{"formula": "rhombohedral K3Cr4F12", "sg": "R-3", "xc": "HSE06+D3", "computed minimum direct band gap [eV]": 3.24, "density [g/cm³]": 3.38}
{"formula": "orthorhombic MnSeO3 (manganese selenite)", "sg": "Pnma", "xc": "DFT-r2SCAN", "V/N [Å3/atom]": 12.3, "experimental value": "volume 12.33 Å³/atom (diffraction)"}
{"formula": "K2Mn5S6", "sg": "F222", "xc": "DFT-r2SCAN", "formation enthalpy [eV per atom]": -1.21}
{"formula": "monoclinic Cd2Pt3O8", "sg": "C2/m", "xc": "DFT-r2SCAN", "compression modulus [GPa]": 140}
{"formula": "LaBiMn2O6", "sg": "Cc", "xc": "r2SCAN+U", "maximum on-site magnetic moment [Bohr magnetons]": 3.46, "Js [T]": 0.77, "magnitude of the spin polarisation P at the Fermi energy [%]": 100, "ferromagnetic stabilization energy relative to the lowest competing magnetic order [meV per magnetic atom]": 59}
{"formula": "orthorhombic SrLuCuS3", "sg": "Cmcm", "xc": "DFT-HSE06", "computed band gap [eV]": 2.24}
{"formula": "orthorhombic CsCuHfSe3", "sg": "Cmcm", "xc": "DFT-HSE06", "computed band gap [eV]": 1.14, "experimental value": "band gap 1.2 eV (powder, diffuse reflectance)"}
{"formula": "Lu2OSe2", "sg": "Pnma", "xc": "r2SCAN+rVV10", "net spin moment [μB per atom]": 0.00}
{"formula": "BaCa3As2O", "sg": "I4mm", "xc": "DD-r2SCANH with spin-orbit coupling", "computed band gap [eV]": 1.77}
{"formula": "orthorhombic RbCoO2", "sg": "Ama2", "xc": "r2SCAN+U", "computed minimum direct band gap [eV]": 1.71}
{"formula": "cubic SrAcMnFeO6", "sg": "F-43m", "xc": "r2SCAN+U", "computed band gap [eV]": 1.46}
{"formula": "orthorhombic Ti3PtB4", "sg": "Pmmm", "xc": "DFT-PBE", "compression modulus [GPa]": 233}
{"formula": "tetragonal YCo4B4", "sg": "P42/nmc", "xc": "DFT-r2SCAN", "modulus of rigidity [GPa]": 113.4, "modulus of elasticity [GPa]": 293}
{"formula": "KCoW2O8", "sg": "P-3m1", "xc": "DFT-r2SCAN", "density [g/cm³]": 5.29, "E_hull (compound itself excluded from the hull) [meV atom⁻¹]": 85, "E_coh per atom [eV per atom]": 5.75}
{"formula": "MnRhPtZn", "sg": "P4mm", "case": "temperature: 1200", "xc": "PET-OMat", "CTE anisotropy Δα (max − min over a, b and c) between 300 K and 1200 K, from MD using a universal MLIP [10⁻⁶/K]": 5.0}
{"formula": "orthorhombic CaPtO3", "sg": "Cmcm", "xc": "DFT-PBE", "V/N [Å3/atom]": 11.8, "experimental value": "volume 11.40 Å³/atom (diffraction)"}
{"formula": "rhombohedral Cs2K2Ti3F12", "sg": "R-3m", "xc": "r2SCAN+U", "V/N [Å3/atom]": 16.7}
{"formula": "cubic NaSrP", "sg": "F-43m", "xc": "r2SCAN+rVV10", "density [g/cm³]": 2.72, "E_hull (compound itself excluded from the hull) [meV atom⁻¹]": 31, "E_coh per atom [eV per atom]": 3.17}
{"formula": "monoclinic RbK2Mo3As3", "sg": "P21/m", "xc": "DFT-r2SCAN", "V/N [Å3/atom]": 28.6}
{"formula": "cubic perovskite CsCaBr3", "sg": "Pm-3m", "xc": "DFT-r2SCAN", "computed band gap [eV]": 5.20}
{"formula": "trigonal VTcI6", "sg": "P31m", "xc": "r2SCAN+rVV10", "net spin moment [μB per atom]": 0.00}
{"formula": "monoclinic TeBr2 (tellurium dibromide)", "sg": "P21/c", "xc": "rev-vdW-DF2", "density [g/cm³]": 4.87, "E_hull (compound itself excluded from the hull) [meV atom⁻¹]": 78, "experimental value": "TeBr2 (phase not stated): density 5.24 g/cm³"}
{"formula": "orthorhombic LiNiMnO4", "sg": "Imma", "xc": "DFT-r2SCAN", "maximum on-site magnetic moment [Bohr magnetons]": 1.53, "Js [T]": 0.00, "ferromagnetic stabilization energy relative to the lowest competing magnetic order [meV per magnetic atom]": -83}
{"formula": "hexagonal LaZnSn", "sg": "P63mc", "xc": "DFT-r2SCAN", "net spin moment [μB per atom]": 0.00}